Simulation summary

When hafnium carbide [Fm-3m] (at the lattice parameters of TaC) is calculated with PET-OMAD-S (machine-learned potential), the polycrystalline longitudinal sound velocity is 6.817 km/s, the v_t (polycrystal) is 3.821 km/s and the θ_D from the mean sound velocity is 570.4 K. Experimentally, unstrained HfC (NaCl type, Fm-3m) has a Debye temperature of 461 K (298 K, diffraction, X-ray Debye-Waller factors). We ran PBE on TlGaF4 [I-4m2] and found that its calculated E_gap is 3.9 eV. We ran LDA on Hg2AsI [R3m] and found that its formation energy from the elements is -0.2 eV/atom. When LaAlRu [Imma] is calculated with LAK, the density of states within about 0.2 eV of the Fermi energy is 0.608 states/eV per atom. When tungsten trioxide [Pm-3m] is calculated with r²SCAN (remark: without LO-TO splitting), the highest optical phonon frequency at Γ is 588 cm-1. We ran PBEsol on MoFe [Cmmm] and found that its density of states within about 0.4 eV of the Fermi energy is 0.853 states/eV per atom and its largest local magnetic moment (spin contribution) is 2.033 Bohr magnetons. We ran LAK on cubic perovskite lanthanum ferrite (at a pressure of 6 GPa) (remark: doubtful) and found that its largest local magnetic moment (spin contribution) is 4.063 Bohr magnetons. As measured, LaFeO3 (orthorhombic perovskite, Pnma) at ambient pressure has an ordered moment of 3.9 μB (for Fe). We ran PBE on cupric oxide [P4_2/mmc] (biaxially strained by -1.5% in the (001) plane) (remark: doubtful) and found that its strain perpendicular to the (001) plane is 1.094 %. When Ni2AgIn3 [Cmmm] is calculated with PET-OMat-S (machine-learned potential), the Voigt–Reuss–Hill shear modulus is 34.63 GPa, the Young's modulus E in the Hill approximation is 91.49 GPa, the VRH Poisson's ratio is 0.321, the polycrystalline longitudinal sound velocity is 4.014 km/s, the v_t (polycrystal) is 2.061 km/s and the θ_D from the mean sound velocity is 256.0 K. When Ba3ZrPbSnO9 [Amm2] is calculated with SevenNet-l3i5 (machine-learned potential) (remark: without LO-TO splitting), the highest optical phonon frequency at Γ is 699 cm-1. When HfGeSi2N4O2 [P1] is calculated with MACE-MPA-0 (machine-learned potential), the Voigt–Reuss–Hill shear modulus is 45.55 GPa, the Young's modulus E in the Hill approximation is 117.1 GPa, the VRH Poisson's ratio is 0.286, the polycrystalline longitudinal sound velocity is 5.718 km/s, the v_t (polycrystal) is 3.132 km/s and the θ_D from the mean sound velocity is 430.0 K. We ran r2SCAN+rVV10 on B2 CoFe [Pm-3m] (biaxially strained by -2% in the (001) plane) and found that its density of states within about 0.2 eV of the Fermi energy is 0.355 states/eV per atom, its mean Fermi speed is 6.614 10⁵ m/s, its spin polarisation near the Fermi level is -24.29 % and its largest local magnetic moment (spin contribution) is 3.014 Bohr magnetons. Experimentally, unstrained CoFe (Pm-3m) has an ordered moment of 2.9 μB (for Fe). We ran vdW-DF-cx on Bi2Se [P-3m1] and found that its cell volume per atom is 31 Å³ per atom. We ran PBEsol+D3(BJ) on SnSiO4 [Cmmm] (biaxially strained by +1% in the (001) plane) and found that its calculated lowest direct bandgap is 1.944 eV. We ran PET-OMat-S+D3(BJ) (machine-learned potential) on Bi2TeSe [P3m1] and found that its formation energy from the elements is -0.3 eV/atom. We ran LDA on Sc2ZrAs2Se2 [Pmmm] (-2% biaxial strain in the (001) plane) and found that its lattice parameter along the a axis is 5.176 Å, its b lattice parameter is 5.188 Å, its length of lattice vector c is 5.337 Å, its theoretical density is 5.666 g/cm^3, its mean nearest-neighbor separation is 2.589 Å and its shortest Sc–neighbor distance in the first coordination shell is 2.588 Å. When In2AlGaSSe3 [P3m1] (+0.8% [1-100] uniaxial strain) is calculated with PET-MAD-S 1.6+D3(BJ) (machine-learned potential), the cell volume per atom is 26 Å³ per atom. When PbSi5C5Sn [Cm] is calculated with PBEsol, the average Pb-site bond length (4 nearest neighbors) is 2.506 Å. We ran r²SCAN on a sheet of BiTeI (+0.75% biaxial strain in its plane) (remark: doubtful) and found that its electron affinity (EA) is 4.1 eV. When TaMoN2 [P-6m2] (at a pressure of 2 GPa) is calculated with PBE, the lattice parameter along the a axis is 2.908 Å, the length of lattice vector c is 11.37 Å, the theoretical density is 12.16 g/cm^3, the mean nearest-neighbor separation is 2.193 Å, the shortest Ta–neighbor distance in the first coordination shell is 2.205 Å and the distance from Ta to its farthest first-shell neighbor is 2.230 Å. We ran PBEsol+D3 on Al6P5As [P3m1] and found that its hole effective mass (harmonic mean over directions) is 0.378 m0. We ran rev-vdW-DF2 on rocksalt cesium fluoride (biaxially strained by +3% in the (001) plane) and found that its calculated lowest direct bandgap is 5.222 eV. When TaWMoN3 [R3] (biaxially strained by +4.5% in the (0001) plane) is calculated with r²SCAN (remark: doubtful: the average over energy may be far from the value at the Fermi level itself, and can even change the other way), the density of states within about 0.2 eV of the Fermi energy is 0.515 states/eV per atom. When Mg2SnSiO6 [R3] is calculated with PBEsol+D3(BJ), the effective mass of electrons is 0.38 m0.